DFT results

## Heusler TaNi$_2$Al, +0.5% biaxial strain in the (001) plane
GGA-PBEsol results
volume: 13.0 A^3/atom

## Li4CdN2 (R-3m)
HSE results
theoretical direct band gap: 2.461 eV
harmonic average of the effective mass of holes over crystal directions: 1.089 m_e

## Fe$_9$Sn$_2$Si (Immm, No. 71)
PBEsol+DMFT results
highest long-lived on-site d-electron moment in the paramagnetic (PM) phase: 2.358 Bohr magnetons
largest unscreened (instantaneous) d-shell local moment: 2.612 Bohr magnetons

## NbPtIn (F$\bar{4}$3m, No. 216)
SCAN results
enthalpy of formation: -0.75 eV atom⁻¹

## Zn$_2$SnGePAs$_3$ (P1, No. 1)
HSE results
theoretical band-gap energy: 1.10 eV

## YPt$_2$NiB (P4/mmm, No. 123)
r²SCAN results
DOS near E$_F$ (about ±0.2 eV): 0.598 states/eV per atom

## NaCaLaCl$_6$ (P3, No. 143)
r²SCAN results
wavenumber of the lowest-lying optical phonon at the Brillouin zone centre (negative if imaginary): 63.84 cm-1

## Ir$_2$CoCuAl$_4$ (C222, No. 21)
r²SCAN results
magnetization M: 0.22 μ_B/atom

## InGaS2 (R3m), -0.5% uniaxial strain along [0001]
rVV10 results
volume: 24.6 A^3/atom

## Zr$_3$GeO$_8$ (I$\bar{4}$2m, No. 121), +2% biaxial strain in the (110) plane
r²SCAN results
remark: without LO-TO splitting
top zone-centre optical mode: 758 cm-1

## Li$_2$AgAuTiS$_4$ (I222, No. 23)
r2SCAN+D3(BJ) results
volume: 20.0 A^3/atom

## Br2ICl (C2/m)
HSE06+D3(BJ) results
remark: doubtful: it relaxed to a cell whose proportions differ from the given one's by over 8%
harmonic average of the effective mass of holes over crystal directions: 1.221 m_e
Hill shear modulus: 5.63 GPa
isotropic Young's modulus in the Voigt–Reuss–Hill (VRH) scheme: 14.44 GPa
maximum phonon frequency at Γ (simulation cell): 279.1 cm-1
mixing energy relative to BrCl and BrI in the Cmcm structure: -18.56 meV/atom
Poisson's ratio (Voigt–Reuss–Hill average): 0.283

## LuScTe$_2$BrCl (Pmm2, No. 25), -3% biaxial strain in the (001) plane
PET-OMAD-S+D3(BJ) (machine-learned potential) results
wavenumber of the lowest-lying optical phonon at the Brillouin zone centre (negative if imaginary): 22.64 cm-1

## copper indium sulfide (C2/m, No. 12)
r²SCAN results
volume: 22.8 A^3/atom
measured: CuInS2 (I-42d): volume 21.22 Å³/atom (diffraction)

## LaNiAs (I4$_1$md, No. 109)
HSE results
second-order elastic constant C$_{33}$: 193.3 GPa
second-order elastic constant C$_{44}$: 40.61 GPa
Poisson's ratio (Voigt–Reuss–Hill average): 0.297
polycrystalline longitudinal sound velocity: 4.775 km s⁻¹
polycrystalline transverse sound velocity: 2.566 km s⁻¹
θ$_D$ from elastic constants: 312.2 K

## YBiO$_4$ (C2/c, No. 15)
GGA-PBEsol results
θ$_D$ from elastic constants: 391.9 K

## PtAu (R-3m)
EAM (force field) results
wavenumber of the lowest-lying optical phonon at the Brillouin zone centre (negative if imaginary): 57.86 cm-1

## CaCu$_4$P$_2$ (R$\bar{3}$m, No. 166)
HSE results
volume: 15.1 A^3/atom

## dimanganese phosphide (I4/mcm, No. 140)
PET-OMat-S (machine-learned potential) results
incompressibility: 124 GPa

## Ti2PdN (R-3m)
GGA-PBEsol results
remark: doubtful
c-axis unscreened plasma energy: 2.518 eV
ρ$_{0λ}$ along c: 27.79 10⁻¹⁶ Ω m²

## Li$_4$BaP$_2$ (R$\bar{3}$m, No. 166)
MVS results
theoretical direct band gap: 2.015 eV

## LaAg$_2$Ga$_2$ (I4/mmm, No. 139)
SevenNet-l3i5 (machine-learned potential) results
remark: doubtful: it relaxed to a cell whose proportions differ from the given one's by over 8%
volume: 21.6 A^3/atom

## Sr$_2$NbO$_4$ (I4/mmm, No. 139)
TM results
DOS near E$_F$ (about ±0.2 eV): 0.426 states/eV per atom

## GaSc$_3$AlN$_5$ (P1, No. 1)
PET-MAD-S 1.6 (machine-learned potential) results
enthalpy of formation: -1.54 eV atom⁻¹

## rock salt tungsten mononitride
OFR2 results
DOS near E$_F$ (about ±0.2 eV): 0.667 states/eV per atom
average Fermi velocity: 8.012 10⁵ m/s
relative energy E$_{rel}$ vs. the WC-type polymorph: 449.9 meV/atom

## NaInRuH6 (sodium indium ruthenium hydride) (P312)
DFT-LDA results
volume: 10.8 A^3/atom

## stannite-type Cu$_2$HgSnSe$_4$
r²SCAN results
ρ: 6.411 g/cc
average nearest-neighbor distance ⟨d$_{NN}$⟩: 2.473 Å
unit-cell parameter a: 5.864 Å
c-axis length: 11.48 Å
mean Se–neighbor distance (4 nearest neighbors): 2.527 Å
measured: density 6.45 g/cm³ (tetragonal, experimental density), a = 5.818, c = 11.48 Å (stannite, 300 K)

## In$_2$Al$_2$N$_3$P (Pmm2, No. 25)
DFT-LDA results
remark: doubtful: it includes the strain energy of another functional's geometry
enthalpy of formation: -0.63 eV atom⁻¹

## InGa$_2$Al$_2$P$_5$ (Imm2, No. 44), on the lattice of InGa2Al2As5
r²SCAN results
average nearest-neighbor distance ⟨d$_{NN}$⟩: 2.467 Å
average P-site bond length (4 nearest neighbors): 2.494 Å

## potassium hexafluoroosmate(V) (R$\bar{3}$m, No. 166)
HSE results
remark: doubtful: two programs disagree under PBEsol
average K-site bond length (12 nearest neighbors): 3.012 Å

## Ti4S5Te3 (P3m1)
r2SCAN+rVV10 results
DOS near E$_F$ (about ±0.4 eV): 0.464 states/eV per atom

## Zr$_2$InC (R$\bar{3}$m, No. 166)
GGA-PBEsol results
directionally averaged resistivity–mean free path product: 19.67 10⁻¹⁶ Ω m²
product of resistivity and electron mean free path in the ab plane: 15.05 10⁻¹⁶ Ω m²
ρ$_{0λ}$ along c: 50.86 10⁻¹⁶ Ω m²
Poisson's ratio (Voigt–Reuss–Hill average): 0.236
polycrystalline longitudinal sound velocity: 5.727 km s⁻¹
polycrystalline transverse sound velocity: 3.368 km s⁻¹